Formula  Space group  Case  Theory  V/N [Å³ per atom]  measured
As2HoNi4  P4_2/mnm  -  PBE  14.1  -
rocksalt MgO  -  ε_biax = +2% in the (001) plane  PBEsol  9.6  unstrained MgO (Fm-3m): volume = 9.34 Å³/atom (300 K, diffraction)
InGa4PSb4  R3m  -  PBEsol  28.0  -
Cd2HgF6  P-3m1  -  WC  13.4  -